Fe2ZnHgSb4 in P-3m1; BLYP; D(E) averaged from about 0.4 eV below to about 0.4 eV above EF 0.776 states/eV per atom; spin polarization around the Fermi energy -58.52 %; maximum spin magnetic moment on a single atom 1.541 Bohr magnetons
hexagonal gadolinium(III) chloride; GGA-PBEsol; maximum spin magnetic moment on a single atom 6.941 Bohr magnetons
FeCo7 in P-6m2; MEAM (force field); mean atomic volume 11.2 A^3/atom
W2SSe3 in P-3m1, neutral W vacancy (next to 6 Se), 36-atom cell, from the pure elements; LDA (remark: doubtful: it includes the strain energy of another functional's geometry); formation energy 4.92 eV
Sr2Co2O5 in P4/mmm; WC; maximum spin magnetic moment on a single atom 2.307 Bohr magnetons [measured: SrCoO2.5 (Ima2): ordered moment = 3.12 μB (for Co, give or take 0.13, the larger of two, on the octahedral site, at 10 K, by neutron diffraction, on a powder)]
Ti2Ni2PtSi in P21/m; GGA-PBE; D(E) averaged from about 0.4 eV below to about 0.4 eV above EF 0.804 states/eV per atom
CaFCl (11-20) in P63/mmc, 7.9-Å-thick slab; SevenNet-l3i5 (machine-learned potential); surface energy σ 0.45 J/m^2
NbSSe in P63mc, sheet, 1 layer; PBE+D3(BJ) (remark: doubtful); work function φ 5.82 eV
Ge5C3 in P-43m; SCAN; mean atomic volume 14.4 A^3/atom
TiTaSi4 (110) in F222, 8.3-Å-thick slab; rSCAN; work function φ 4.29 eV
Ni3IrSi4 in Pm, Al substituting for Si (site 2 of 4), 12.5% Al; GGA-PBE; D(E) averaged from about 0.4 eV below to about 0.4 eV above EF 0.292 states/eV per atom
WMoSe4 in C2/m; vdW-DF-C09; directional harmonic mean hole mass ⟨1/mh*⟩⁻¹ 0.946 m_e
Bi4Se3Te3 in P2/m; PBE+D3(BJ) (remark: doubtful: the gap is so narrow that the bands may be crossed or inverted); calculated energy band gap 0.14 eV
Hg5STe4 in R3m; PET-OMat-S (machine-learned potential); isotropic shear modulus μ (Hill approximation) 13.54 GPa; Young's modulus E in the Hill approximation 35.86 GPa; elastic stiffness constant C11 55.31 GPa; elastic stiffness constant C12 23.03 GPa; elastic stiffness constant C13 21.92 GPa; elastic stiffness constant C33 61.36 GPa
β-silicon nitride; GGA-PBEsol; lattice constant a 7.625 Å; c lattice constant 2.910 Å; ρ 3.179 g/cc; mean nearest-neighbour distance 1.736 Å; average distance d_avg from Si to the 4 nearest atoms 1.738 Å [measured: a = 7.608, c = 2.911 Å (hexagonal, 298 K, hexagonal form with the shorter c axis), density = 3.21 g/cm³ (β, X-ray)]
Al4As2PSb in Pm; GGA-PBEsol; mean atomic volume 23.8 A^3/atom
PtNi7 in C2/m; GGA-PBEsol; D(E) averaged from about 0.4 eV below to about 0.4 eV above EF 1.495 states/eV per atom; spin polarization around the Fermi energy -60.01 %; maximum spin magnetic moment on a single atom 0.733 Bohr magnetons
Sn6C5Ge in P3m1, point defect Ga(Sn) (site 3 of 6), Ga doping level: 5.56%; r²SCAN+rVV10; lattice constant a 3.620 Å; c lattice constant 18.37 Å; average of the 3 shortest interatomic distances from the doping site 2.072 Å; per-atom volume change ΔV/V0 -1.593 %
TlAlPAs (010) in Pm, 14.6-Å-thick slab; PET-OMat-S (machine-learned potential); surface energy σ 0.41 J/m^2
LuVS4 in I41/amd; GGA-PBEsol; heat of formation -1.17 eV/atom
Al5P3As2, (100) film, about 8 Å thick ({110} on the underlying cubic axes); GGA-PBE; lattice constant a 5.592 Å; b lattice parameter 19.78 Å; mean nearest-neighbour distance 2.371 Å; out-of-plane distance between the outermost atoms 6.578 Å
CuPt-ordered Ga2PAs (11-20), 11.8-Å-thick slab; HSE06@PBE; calculated lowest direct bandgap 2.127 eV [measured: GaP0.5As0.5 (alloy, F-43m): smallest direct gap = 2.04 eV (polycrystal, 1e+17 carriers per cm³, 300 K, electroreflectance)]
Si4GeC3 in P-43m, point defect V(Si)⁰, 32 atoms/cell; GGA-PBE (remark: doubtful); D(E) averaged from about 0.4 eV below to about 0.4 eV above EF 0.137 states/eV per atom
Sr2Pt2Cd in Immm; LDA; calculated energy band gap 0.00 eV